Calculated properties

wurtzite cadmium telluride, -1% uniaxial strain along [0001] by PBE+D3(BJ) => calculated smallest direct gap 0.762 eV; vs measured: CdTe (P63mc): band gap = 1.47 eV (film, UV-Vis absorption)
Al2 As1 Sb1 (P-4m2), -1% uniaxial strain along [110] by DFT-PBEsol => calculated smallest direct gap 0.610 eV
Al2 P1 Sb1 (P-4m2), +3.6% shear strain between [110] and [001] by HSE06@PBE => calculated smallest direct gap 1.165 eV
Ge1 Si1 (Cm), +4.5% shear strain between [010] and [001] by DFT-PBE => calculated smallest direct gap 0.882 eV
SnSb2Te4, sheet by PBE0@PBE => calculated smallest direct gap 1.364 eV
Li1 Na1 O6 Ta1 V1 (R3), +2.4% biaxial strain in the (11-20) plane, other dimensions held by DFT-PBE => calculated smallest direct gap 2.192 eV
InAl2As2Sb (Imm2), +1.6% uniaxial strain along [010], other dimensions held by DFT (LDA) => calculated smallest direct gap 0.533 eV
γ-gallium(II) selenide, +0.75% biaxial strain in the (0001) plane by PBEsol0 => calculated smallest direct gap 1.831 eV; vs measured: unstrained GaSe (R3m): band gap = 2.0 eV
rutile hafnia, +3% biaxial strain in the (001) plane, other dimensions held by DFT-PBE => calculated smallest direct gap 3.820 eV; vs measured: unstrained HfO2 (monoclinic, P21/c): smallest direct gap = 5.61 eV (powder, 300 K, diffuse reflectance)
Al1 Ga2 In1 Se4 (P3m1) by HSE06@PBE => calculated smallest direct gap 1.570 eV
Al1 Ba1 H1 Si1 (P3m1), -1% biaxial strain in the (0001) plane by rSCAN => calculated smallest direct gap 1.423 eV
SnS2 (tin(IV) sulfide) (Fd-3m) by optB88-vdW => calculated smallest direct gap 1.088 eV; vs measured: SnS2 (P-3m1): smallest direct gap = 2.88 eV (optical measurement)
Ga2 In1 N3 (I-4m2), +2% biaxial strain in the (001) plane by DFT-PBE => calculated smallest direct gap 0.764 eV
monoclinic aluminium niobate, +2.4% uniaxial strain along [100] by HSE06@PBE => calculated smallest direct gap 5.838 eV
WSe2, sheet by DFT-PBE => calculated smallest direct gap 1.547 eV
cubic lithium antimonide, +2.4% biaxial strain in the (111) plane, other dimensions held by B3LYP => calculated smallest direct gap 3.052 eV; vs measured: Li3Sb (Fm-3m): smallest direct gap = 3.1 eV (film, optical)
Al5 Ga1 N6 (P31m), -1% biaxial strain in the (11-20) plane by HSE06@PBE => calculated smallest direct gap 5.041 eV
14H-silicon carbide, -0.8% uniaxial strain along [1-100] by DFT-PBEsol => calculated smallest direct gap 2.779 eV; vs measured: unstrained SiC (cubic, F-43m): smallest direct gap = 6.0 eV (300 K)
La2Zr2O7 (Fd-3m) by hybrid DFT (HSE06) => calculated smallest direct gap 5.532 eV
Ge1 N4 Si2 (Cc) by hybrid DFT (HSE06) => calculated smallest direct gap 5.015 eV
Ag1 H1 S1 Sr1 (P4/nmm), on the lattice of SrAgSF by LAK => calculated smallest direct gap 2.098 eV
Mg6 S3 Se1 Te2 (P3m1) by HSEsol => calculated smallest direct gap 2.272 eV
InAlPAs (Pmm2), +0.75% biaxial strain in the (001) plane by PW91 => calculated smallest direct gap 0.876 eV
antifluorite disodium oxide, -1.2% uniaxial strain along [111] by GW (G0W0 from PBE) => calculated smallest direct gap 3.488 eV
Rb2AuGaF6 (Fm-3m) by MS2 => calculated smallest direct gap 0.757 eV
Mg1 O2 Zn1 (Pmn21) by PBE0@PBE => calculated smallest direct gap 4.189 eV; vs measured: Mg1 O2 Zn1 (alloy, P63mc): band gap = 4.5 eV (film)
Ge1 N8 Si5 (I-4), +0.8% biaxial strain in the (001) plane by DFT-PBE => calculated smallest direct gap 3.626 eV
Cd1 S3 Zn2 (R3), +2% biaxial strain in the (0001) plane, other dimensions held by HSE06@PBE => calculated smallest direct gap 2.498 eV
Al1 Ga1 N2 (P3m1), -0.75% uniaxial strain along [11-20] by DFT (LDA) => calculated smallest direct gap 3.035 eV
Sr2Nb2O7 (strontium pyroniobate) (Cmc21), -1.5% biaxial strain in the (100) plane, other dimensions held by PW91 => calculated smallest direct gap 2.812 eV; vs measured: unstrained Sr2Nb2O7 (layered perovskite, Cmc21): band gap = 3.9 eV
LuNbO4 (P-4m2) by B3LYP => calculated smallest direct gap 3.775 eV
MoSSe (P63mc) by revTPSS => calculated smallest direct gap 1.598 eV